Crystal, Space group, System, Method, Remark, Result, expt.
monoclinic FePtPd2Ni2, C2, -, DFT (PBEsol), -, lattice parameter a 4.616 angstrom; b-axis lattice constant 8.013 angstrom; c-axis length 4.474 angstrom; mass density 12.40 g/cm³; mean nearest-neighbour distance 2.600 angstrom; cell angle beta (conventional cell) 109.9 deg, -
monoclinic HfO2, P21/c, -, DFT-LDA, doubtful: it includes the strain energy of another functional's geometry, enthalpy of formation -3.90 eV/atom, "formation enthalpy -1145 kJ/mol (298 K, Barin thermochemical tables)"
orthorhombic ordered Hf0.5Zr0.5SiSe0.5S0.5, Imm2, -, r2SCAN meta-GGA, -, mean atomic volume 17.9 Å3/atom, -
B2 ruthenium monosilicide(110) surface, -, 12.5 Å film, WC, doubtful: it includes the strain energy of another functional's geometry, E_surf 1.86 J/m2, -
LaAc3, -, "(111) film, about 9 Å thick, with Sc for the outermost Ac", DFT (PBEsol), -, mean nearest-neighbour distance 3.378 angstrom; vertical distance between the top and bottom atoms 5.730 angstrom; shortest interatomic distance between a substituted site and the remainder of the film 3.237 angstrom, -
rhombohedral InAlO3, R3m, -, MACE-MPA-0 (machine-learned potential), -, mean atomic volume 11.2 Å3/atom, -
orthorhombic dimolybdenum carbide(010) surface, Pbcn, 9.1 Å film, DFT (PBE), -, electron work function 4.15 eV, Mo2C (phase not stated): work function 4.74 eV
rhombohedral WSiC2, R3m, "B_{C} center (4-fold site), 1 in 14", DFT (PBE), -, mean density of states in a window of roughly ±0.4 eV centred on E_F 0.403 states/eV per atom, -
cubic ordered Ba0.5Ca0.5SnO3, Fm-3m, -, MACE-MPA-0 (machine-learned potential), -, Hill shear modulus 85.26 GPa; Hill Young's modulus E_H 213.4 GPa; Γ-point frequency of the computational cell's topmost phonon branch 756.5 cm-1; Poisson's ratio from the Hill-averaged bulk and shear moduli 0.251; polycrystalline longitudinal elastic wave velocity v_l 6.525 km/s; transverse sound velocity v_t of the polycrystalline aggregate 3.761 km/s, -
dyscrasite (Ag3Sb), Pmm2, "neutral V_{Sb} center, 32-atom cell", revTPSS, -, mean density of states in a window of roughly ±0.4 eV centred on E_F 0.326 states/eV per atom, -
rhombohedral ordered Ga0.2Al0.8Sb, R3m, -, DFT (PBEsol), -, enthalpy of formation -0.12 eV/atom, -
triclinic AlCu, P-1, -, DFT (PBE), -, mean density of states in a window of roughly ±0.4 eV centred on E_F 0.217 states/eV per atom, -